DFT results

We ran DFT (LDA) on alpha-AgF2 (Pbca) (-3% uniaxial strain along [100], other dimensions held) and found that its electronic DOS in a window of about ±0.4 eV centered on the Fermi energy is 0.618 states/eV per atom. When monoclinic AlNbO4 (C2/m) is calculated with HSE06@PBE, the theoretical E$_{g}$ is 5.5 eV. We ran DFT-PBEsol on monoclinic ordered AlAs$_{0.75}$Sb$_{0.25}$ (Cm, No. 8) and found that its theoretical E$_{g}$ is 0.9 eV. We ran DFT-PBEsol on hexagonal LiSrP (lithium strontium phosphide) (P$\bar{6}$2m, No. 189) (in the LiBaP lattice) and found that its average nearest-neighbour interatomic distance is 2.985 Å and its mean distance between the strontium site and the 15 closest atoms is 3.519 Å. We ran DFT (LDA) on A15 V$_{3}$As (+1.5% (110) biaxial strain) (remark: without LO-TO splitting) and found that its highest Γ-point phonon frequency is 304 1/cm. When monoclinic ordered Al$_{1.75}$Ga$_{0.25}$NP (Pm, No. 6) ([010]–[001] shear strain: +4.5%) is calculated with DFT-PBEsol, the strain energy per atom is 5.168 meV atom⁻¹ and the shear stress component is 2.453 GPa. We ran DFT-r2SCAN on trigonal InGa$_{2}$Al$_{3}$N$_{6}$ (indium gallium aluminum nitride) (P3m1, No. 156) (-1.6% (10$\bar{1}$0) biaxial strain) and found that its lowest Γ-point phonon frequency excluding acoustic modes (imaginary reported as negative) is 68.31 1/cm, its mean electronic dielectric constant ε$_{∞}$ is 4.996 and its directionally averaged long-wavelength refractive index is 2.235. When BaSrTa2O6 (Amm2) (at 8 GPa) is calculated with DFT-PBE, the volume is 13 Å³ per atom. When cubic perovskite lanthanum gallium oxide is calculated with DFT-PBEsol, the compression modulus is 194 GPa. In experiments on LaGaO3 (Pnma), the bulk modulus is 172 GPa (isothermal equation of state from diffraction to 2.2 GPa). We ran DFT (LDA) on TiOH2 (P4/mmm) and found that its volume is 12 Å³ per atom. When a sheet of GeBiSbSe4 is calculated with DFT-PBE, the a-axis length is 4.090 Å, the unit-cell parameter b is 7.179 Å, the average nearest-neighbour interatomic distance is 2.729 Å and the vertical distance between the top and bottom atoms is 10.34 Å. We ran LAK on Ruddlesden–Popper Sr$_{3}$Ti$_{2}$O$_{7}$ ([110] axis strained by -2.4%, remaining dimensions unchanged) and found that its electron band mass is 0.67 m_e. When VNbMo2O10 (P4mm) is calculated with DFT-PBE, the formation enthalpy is -2.2 eV per atom. When trigonal YAl$_{2}$BN$_{4}$ (P3m1, No. 156) is calculated with GW (G0W0 from PBE), the theoretical direct gap E$_{g}$,dir is 2.996 eV. When orthorhombic Cd$_{3}$CSe (Pmmm, No. 47) is calculated with RPBE, the formation enthalpy is 0.4 eV per atom. When YCoNi4 (Cmmm) is calculated with DFT-PBEsol, the magnetic moment per atom is 0.4 Bohr magnetons per atom.